First-principles data

Within r²SCAN, HfSi3O8 [P-4m2] is found to have a volume of 19.7 Å³/atom.
hcp indium was studied in r²SCAN, where its lowest optical phonon at the zone centre (negative if imaginary) equals 29.32 cm⁻¹.
Within GGA-PBEsol, TaNbV2N4 [Pmm2] (+1% biaxial strain in the (001) plane) is found to have an energy relative to the unstrained cell of 4.452 meV/atom and a mean in-plane stress, positive in tension of 7.681 GPa.
Ru2Co2Cu3Al7 [P4mm] was studied in PET-OMat-S (machine-learned potential), where its shear modulus (Hill average) equals 70.86 GPa, its Young's modulus (Hill average) equals 183.5 GPa, its elastic constant C11 equals 208.3 GPa, its elastic constant C12 equals 114.9 GPa, its elastic constant C13 equals 122.0 GPa and its elastic constant C33 equals 204.4 GPa.
Sr2FeTaO6 [P4/mmm] was studied in SevenNet-l3i5 (machine-learned potential), where its lowest optical phonon at the zone centre (negative if imaginary) equals 70.94 cm⁻¹.
Within SCAN, Ta4AlGeC2 [P-6m2] (remark: doubtful: it includes the strain energy of another functional's geometry) is found to have a formation energy of -0.50 eV/atom.
Within SevenNet-l3i5 (machine-learned potential), Al3Nb3N8 [Pm] is found to have a lowest optical phonon at the zone centre (negative if imaginary) of 87.83 cm⁻¹.
Ca2FeNbO6 [P4/mmm] was studied in WC (remark: doubtful: it includes the strain energy of another functional's geometry), where its formation energy equals -2.53 eV/atom.
Within r²SCAN, SnSi5Ge6 [P3m1] (-3% biaxial strain in the (0001) plane) is found to have an energy relative to the unstrained cell of 24.74 meV/atom and a mean in-plane stress, positive in tension of -6.367 GPa.
Mg3Li2Au [P-3m1] was studied in GGA-PBEsol, where its computed band gap equals 0.00 eV.
Within GGA-PBE, NiAgAl2 [R3m] is found to have a lattice constant a of 2.854 Å, a lattice constant c of 25.67 Å, a density of 6.068 g/cm³, a mean distance to the nearest neighbour of 2.600 Å, a shortest distance from Ni to its first shell of neighbours of 2.426 Å and a longest distance from Ni to its first shell of neighbours of 2.426 Å.
Within LDA, AlCu [P-6m2] (uniaxially strained by +2% along [1-100]) is found to have a volume of 12.8 Å³/atom. Experimentally, unstrained AlCu (C2/m) has a volume of 14.03 Å³/atom (diffraction).
Within LDA, Ag3Cu2NiAl2 [Amm2] is found to have a computed band gap of 0.00 eV.
ZrMn4Al8 [I4/mmm] was studied in GGA-PBE, where its volume equals 14.2 Å³/atom.
Li2TaVO6 [R-3] was studied in revTPSS (remark: doubtful), where its hole mass (harmonic mean over directions) equals 1.789 m_e.
Fe5Co4Ni [P4/mmm] was studied in GGA-PBEsol, where its formation energy equals 0.00 eV/atom.
ordered Li3OCl0.5Br0.5 [P4/mmm] ((001) biaxial strain, ε = +2%) was studied in LDA, where its lowest optical phonon at the zone centre (negative if imaginary) equals 109.7 cm⁻¹.
Within r²SCAN, Ta2WC3 [C2/m] (external pressure of 5 GPa) is found to have a volume of 10.7 Å³/atom.
Within LDA, a sheet of PbZrBr6 (+3% biaxial strain in its plane) is found to have an energy relative to the unstrained cell of 4.557 meV/atom and a mean in-plane stress, positive in tension of 0.445 N/m.
VCoSi [Pnma] ((001) biaxial strain, ε = +0.5%) was studied in GGA-PBE, where its lattice constant a equals 5.987 Å, its lattice constant b equals 3.570 Å, its lattice constant c equals 6.800 Å, its density equals 6.305 g/cm³, its mean distance to the nearest neighbour equals 2.337 Å and its shortest distance from Co to its first shell of neighbours equals 2.247 Å. Experiment gives VCoSi (Pnma) a = 5.954, b = 3.596, c = 6.856 Å (293 K, diffraction, on the paper's own axes).
Within RPBE, Sc3SnC [Pm-3m] is found to have a volume of 19.2 Å³/atom.
layered perovskite Sr2MoO4 ((001) biaxial strain, ε = -3%) was studied in vdW-DF, where its density of states within about 0.2 eV of the Fermi level equals 0.248 states/eV per atom.
Within GGA-PBEsol, W4FeNiB4 [C2/m] (-1.5% biaxial strain in the (100) plane) is found to have a density of states within about 0.2 eV of the Fermi level of 0.379 states/eV per atom, an energy relative to the unstrained cell of 10.31 meV/atom and a mean in-plane stress, positive in tension of -10.88 GPa.
ZnSnO2 [P4mm] was studied in r2SCAN+rVV10 (remark: doubtful), where its hole mass (harmonic mean over directions) equals 0.986 m_e.